Calculated properties

With r2SCAN+rVV10, we obtain for a C15 Ir2La(111) slab a surface energy γ of 2.07 J/m2.
Calculations on zirconium oxide (P-3m1, trigonal) with r2SCAN+rVV10 yield a theoretical bandgap of 4.38 eV. When ZrO2 (P21/c) is measured, the band gap is 5.5 eV.
Calculations on PdTl2 (I4/mmm, tetragonal) with r2SCAN meta-GGA yield a cell volume per atom of 23.1 A^3/atom. Measurements on PdTl2 (I4/mcm) find a volume of 21.58 Å³/atom (diffraction).
With r2SCANh, we obtain for LiNb8O16 (P-1, triclinic) a cell volume per atom of 11.3 A^3/atom.
Calculations on LiCu4Mg9BeAl5Te20 (P1) with r2SCAN+rVV10 yield a ΔHf of -0.71 eV/atom.
With r2SCAN meta-GGA, we obtain for CaSb2Zr (P-3m1, trigonal) a cell volume per atom of 28.9 A^3/atom.
Calculations on the (001) surface of Mg2GaO2(BO3) (Pbam) with r2SCAN meta-GGA yield a surface energy γ of 1.90 J/m2.
Calculations on Se4Y2Zn (Cmcm, orthorhombic) with r2SCAN+rVV10 yield a D_calc of 4.71 g/cm³, an energy above the lowest-energy combination of other phases of 89 meV atom⁻¹ and a cohesion energy of 4.73 eV/atom.
With r2SCAN+U+rVV10, we obtain for a tricopper diborate(101) slab (I-4, tetragonal) (remark: may be polar) a surface energy γ of 0.64 J/m2.
Calculations on CoPdSn2Te2 (P21/c, monoclinic) with DFT-LDA yield a D_calc of 8.70 g/cm³, an energy above the lowest-energy combination of other phases of 40 meV atom⁻¹ and a DOS at the Fermi level of 0.34 per eV per atom.
Calculations on CaMg2Te3 (Pnnm) with r2SCAN+rVV10 yield a ΔHf of -1.26 eV/atom.
With r2SCAN meta-GGA, we obtain for interstitial He in HfZr4N5 (I4/m) a He–host binding energy for a single guest atom of -3.96 eV, a change in cell volume induced by one extra helium atom of 5.2 Å³ and a change in total magnetization of the cell upon insertion of one He atom of 0.00 μ_B.
With r2SCAN+rVV10, we obtain for Ba2CaCu2Si2 (P-3m1, trigonal) a D_calc of 4.17 g/cm³, an energy above the lowest-energy combination of other phases of 51 meV atom⁻¹, a cohesion energy of 3.87 eV/atom and a DOS at the Fermi level of 0.58 per eV per atom.
With r2SCAN, for its lowest face, we obtain for Ba2H2Nb7O8 (I4/mmm, tetragonal) a γs of 0.14 J/m2 and a work function Φ of 2.55 eV.
Calculations on AlMg6SbTe7Zn (Pma2, orthorhombic) with r2SCAN+rVV10 yield a bulk elastic modulus of 42 GPa.
With r2SCAN meta-GGA, we obtain for O7Ta2Ti (Ima2, orthorhombic) a ΔHf of -3.12 eV/atom.
With r2SCAN+rVV10, we obtain for AlO6TaW (Cmmm, orthorhombic) a cell volume per atom of 10.5 A^3/atom.
With r2SCAN+rVV10, we obtain for an Al3GaTe4(0001) slab (P3m1, trigonal) a surface energy γ of 0.12 J/m2.
Calculations on SrCoGe2 (Cmcm) with r2SCAN meta-GGA yield a cell volume per atom of 19.7 A^3/atom.
Calculations on CsPt50 (I4/m, tetragonal) with DFT (PBEsol) yield an elastic shear modulus of 55 GPa and a tensile modulus of 153 GPa.
With r2SCAN meta-GGA, we obtain for Mo2Ni3Pd3W (Ama2, orthorhombic) an elastic shear modulus of 77 GPa and a tensile modulus of 210 GPa.
Calculations on Mg4HfTi3N8 (R-3m) with r2SCAN+rVV10 yield a ΔHf of -1.64 eV/atom.
With r2SCAN+rVV10, we obtain for Sb4Se3Te3 (Cm, monoclinic) a D_calc of 6.11 g/cm³, an energy above the lowest-energy combination of other phases of 3 meV atom⁻¹ and a cohesion energy of 2.89 eV/atom.
Calculations on IrNNa2 (Cmcm, orthorhombic) with r2SCAN meta-GGA yield a cell volume per atom of 17.1 A^3/atom.
Calculations on NaO3Pa (R3c, rhombohedral) with r2SCAN+rVV10 yield a ΔHf of -3.32 eV/atom.
Calculations on F31HSn8Sr8 (P1, triclinic) with r2SCAN+rVV10 yield a ΔHf of -3.29 eV/atom.
With r2SCAN meta-GGA, we obtain for BaO3Zn2 (Immm, orthorhombic) an elongation of the equilibrium crystal shape of 1.04, an ECS flatness of 1.21, a Wulff area ratio A_{hkl}/A_total for the dominant form of 22 %, an average surface energy of the equilibrium crystal shape of 0.91 J/m2, a formation energy of a 5 nm nanoparticle of -1.936 eV/atom and a sphericity of the Wulff shape of 0.96.
With r2SCAN meta-GGA, we obtain for F9K8O6Ta2Tl3 (I4mm, tetragonal) a high-frequency dielectric constant ε∞ (r2SCAN) of 2.89.
Calculations on O6TeTiZn (P321, trigonal) with r2SCAN meta-GGA yield a D_calc of 5.76 g/cm³ and a cohesion energy of 4.79 eV/atom.
Calculations on Ta2Fe3Si (P63/mmc) with r2SCAN meta-GGA yield a magnetization M of 0.00 μ_B/atom.
With r2SCAN meta-GGA, we obtain for Al4BeC6Nb12Si (P-6, hexagonal) a magnetization M of 0.00 μ_B/atom.
Calculations on Ag10FO16P4Ru (C2, monoclinic) with r2SCAN meta-GGA (remark: the magnetic order is undecided) yield a magnetization M of 0.09 μ_B/atom.